{"formula": "MoN", "sg": "No. 194", "case": "(112̄0)-plane biaxial strain: +2.4%", "xc": "DFT-HSE06", "atomic volume [A^3/atom]": 10.1, "experiment": "unstrained MoN (P63mc): volume 10.01 Å³/atom (diffraction)"}
{"formula": "Mg2Y3Sc", "sg": "P4/mmm", "case": "-3% uniaxial strain along [100]", "xc": "DFT-r2SCAN", "calculated E_gap [eV]": 0.00}
{"formula": "SrNi₂Al", "sg": "No. 166", "xc": "DFT-HSE06", "lowest Γ-point phonon frequency excluding acoustic modes (imaginary reported as negative) [1/cm]": 76.88}
{"formula": "ordered Sc₀.₅In₀.₅WN₃", "sg": "No. 6", "case": "-3% (100) biaxial strain, out-of-plane dimension fixed", "xc": "DFT-PBEsol", "strain energy E_s [meV/atom]": 25.93, "mean in-plane stress σ_∥ (positive = tensile) [GPa]": -10.41}
{"formula": "zinc-blende GaN", "sg": "No. 216", "case": "(001)-plane biaxial strain: -1.6%", "xc": "DFT-PBEsol", "strain energy E_s [meV/atom]": 4.952, "mean in-plane stress σ_∥ (positive = tensile) [GPa]": -4.361}
{"formula": "CsOsF₆", "sg": "No. 148", "case": "+3% axial strain in the [11̄00] direction", "xc": "DFT-HSE06", "lowest Γ-point phonon frequency excluding acoustic modes (imaginary reported as negative) [1/cm]": 15.39}
{"formula": "Al₂GeSe", "sg": "No. 122", "case": "(001)-plane biaxial strain: +2%", "xc": "DFT-r2SCAN", "lowest Γ-point phonon frequency excluding acoustic modes (imaginary reported as negative) [1/cm]": 96.14, "mean clamped-ion dielectric constant": 9.335, "n_avg (long-wavelength limit, mean over directions)": 3.055}
{"formula": "Al₆PAs₅", "sg": "No. 21", "xc": "DFT-HSE06", "calculated min. direct gap [eV]": 2.122}